DFT results

We ran PBEsol on platinum palladium silicide (PtPdSi2) (Pmn2_1) (uniaxial strain ε = -1.2% along [100]) and found that its volume is 14.7 A^3/atom. We ran PBE on the Fe-Co-Pd compound Fe2CoPd (P4/mmm) and found that its lattice parameter a is 2.749 Å, its c-axis lattice parameter is 6.762 Å, its mass density is 9.003 g/cm3 and its mean nearest-neighbour (NN) spacing is 2.522 Å. We ran PBE on magnesium cadmium zinc oxide (MgCdZnO3) (P3m1) and found that its calculated Eg is 1.19 eV. When a two-dimensional structure of hafnium tin selenide (HfSnSe4) (uniaxially strained by +1% along a shortest lattice vector) is calculated with PBE, the density of states within about 0.2 eV of the Fermi energy is 0.203 states/eV per atom and the uniaxial stress (tension positive) is 0.480 N/m. We ran PBE on iron cobalt sulfide (FeCo3S8) (R-3) (ε_biax = -2% in the (0001) plane) and found that its net magnetic moment μ is 0.24 μB per atom. We ran PBEsol on B20 CoSi (ε_biax = -1.5% in the (001) plane) (remark: without LO-TO splitting) and found that its highest phonon wavenumber at q = 0 (without LO–TO splitting) is 460 1/cm. In experiments on unstrained CoSi (B20 cubic, P213), the highest zone-centre phonon is 423.4 cm⁻¹ (single crystal, 40 K, inelastic neutron scattering). When orthorhombic tridymite (SiO2) (C222_1) (ε_biax = +0.75% in the (001) plane) is calculated with PBEsol, the volume is 15.6 A^3/atom. In experiments on unstrained SiO2 (C2221), the volume is 15.08 Å³/atom (diffraction). We ran SCAN on Mg4S2SeTe (P3m1) (ε_biax = -3% in the (0001) plane) and found that its calculated smallest valence-to-conduction band gap at the same k-point is 1.619 eV.